Formula  Symmetry  Case  Theory  Volume [Å³ per atom]  experiment
Re2SnV  Ama2, no. 40  -  PBE  16  -
Al2CdO6Sn  P-3m1, no. 164  -  MACE-MPA-0+D3(BJ) (machine-learned potential)  12  -
Se (selenium)  P3_121, no. 152  +2% uniaxial strain along [0001]  PBE+D3  26  unstrained Se (P3121): volume 26.10 Å³/atom (diffraction)
Al4SbPAs2  Pm  -  PET-MAD-S 1.6 (machine-learned potential)  24  -